Simulation summary

Compound  Space group  System  Theory  V/N [Å3/atom]  measured
Al2InGa3N3As3  P31m, no. 157  -  PBEsol  16.9  -
GeSiCSn  Cm, no. 8  -  PBE  18.8  -
Ge3Sb2S3Te3  Cm, no. 8  -  r2SCAN  28.4  -
Ni2InSb  Pmma, no. 51  uniaxial strain ε = -2% along [001]  PET-OMat-S (machine-learned potential)  17.4  -
wurtzite InN  P6_3mc, no. 186  uniaxial strain ε = -0.75% along [1-100]  PET-OMat-S (machine-learned potential)  16.0  unstrained InN (P63mc): volume 15.39 Å³/atom (diffraction)
Co2CuAl  P4/mmm, no. 123  -  EAM (force field)  12.4  -
Pd4AuCuSn2  Amm2, no. 38  -  LDA  15.5  -
half-Heusler TiPtGe  -  (111) plane strained biaxially by +0.5%  PET-MAD-S 1.6 (machine-learned potential)  17.7  -